Simulation summary

Experimentally, unstrained SrAuSb (P63/mmc) has a volume of 27.40 Å³/atom (diffraction).
Q: What does GGA-PBEsol give for SrAuSb (P-6m2, hexagonal) ([11-20] axis strained uniaxially by +1.6%)?
A: The volume is 27.5 Å³/atom.

Q: What does OFR2 give for Zn3Au4Sn (Im-3m, cubic) (remark: doubtful: it includes the strain energy of another functional's geometry)?
A: The formation energy is -0.05 eV/atom.

Task: estimate the r²SCAN result for ordered Zr0.5Hf0.5Ru (P4/mmm, tetragonal).
Answer: formation energy -0.80 eV/atom

Q: What does r²SCAN give for Ti4CoCuAl4 (Amm2, orthorhombic)?
A: The density is 4.759 g/cc, the average nearest-neighbour interatomic distance is 2.627 Å, the unit cell dimension a is 4.017 Å, the lattice constant b is 4.014 Å, the lattice constant c is 18.26 Å and the mean separation ⟨d⟩ between cobalt and its 12 closest neighbors is 2.647 Å.

Task: estimate the r²SCAN result for V5NbC2N4 (Amm2, orthorhombic).
Answer: mean density of states in a window of roughly ±0.4 eV centred on EF 0.334 states/eV per atom

Q: What does r²SCAN give for Hf2RhAu3 (P4mm, tetragonal) ([110] axis strained uniaxially by +0.5%)?
A: The mean strain normal to the load axis is -0.116 %.

Q: What does GGA-PBEsol give for Eu4STe3 (C2/m)?
A: The volume is 30.1 Å³/atom.

Task: estimate the r²SCAN result for D022 NbAl3 (I4/mmm) (-2.4% biaxial strain in the (110) plane, other dimensions held) (remark: without LO-TO splitting).
Answer: highest Γ-point phonon frequency 410 cm^-1

Q: What does B3LYP give for PtO2 (P6_3mc, hexagonal)?
A: The theoretical minimum vertical band gap is 3.882 eV.

Experiment gives Fe2P (P-62m) an ordered moment of 1.7 μB (single crystal, for Fe, 77 K, polarized neutron diffraction at liquid-nitrogen temperature).
Q: What does SOGGA give for Fe2P (I4/mcm, tetragonal)?
A: The mean density of states in a window of roughly ±0.2 eV centred on EF is 0.493 states/eV per atom, the spin polarization near the Fermi level is -11.41 % and the largest local spin magnetic moment μ_spin is 1.430 Bohr magnetons.

Q: What does PET-MAD-S 1.6 (machine-learned potential) give for MgGeAs2 (Pna2_1, orthorhombic)?
A: The lowest zone-center optical phonon frequency (negative if imaginary) is 56.47 cm^-1.

As measured, Ge (Fd-3m) has a highest zone-centre phonon of 300 cm⁻¹ (at room temperature, by Raman spectroscopy, on intrinsic Ge).
Task: estimate the r²SCAN result for 4H-Ge (remark: without LO-TO splitting).
Answer: highest Γ-point phonon frequency 297 cm^-1